Calculated properties

Calculations on BaNiN (space group No. 62) with r²SCAN yield a V/N of 19.9 Å³/atom. In experiments on it, the volume is 19.89 Å³/atom (diffraction).
Calculations on CsZn4SbAs2 (space group No. 166) with r²SCAN yield a V/N of 25.0 Å³/atom.
With GGA-PBE, we obtain for TiVOsSi (space group F-43m) a V/N of 13.9 Å³/atom.
Calculations on SrCoRhSi2 (space group No. 119) with r²SCAN yield a V/N of 17.3 Å³/atom.